Calculated properties

Within PET-OMAD-S (machine-learned potential), LuMg (R3̄m) is found to have a K_0 of 47 GPa.
Within PBEsol, BiNaS₂ (R3̄m) is found to have a K_0 of 44 GPa.
AuPt₃ (Pm3̄m) was studied in PET-OMAD-S (machine-learned potential), where its K_0 equals 239 GPa.
Experimentally, RbCl (Fm-3m) has a bulk modulus of 18.7 GPa (4.2 K). B1 RbCl was studied in PBE, where its K_0 equals 14 GPa.
As measured, SiO2 (amorphous) has a bulk modulus of 36.5 GPa (isothermal). β-cristobalite SiO₂ (I4̄2d) was studied in PBEsol, where its K_0 equals 23 GPa.
Within LDA, ordered Hg₀.₅Mg₀.₅S (R3m) is found to have a K_0 of 63 GPa.
VZrC₂ (R3m) was studied in PBEsol, where its K_0 equals 179 GPa.
HfNi2Si2 (I4/mmm) was studied in PBEsol, where its K_0 equals 190 GPa.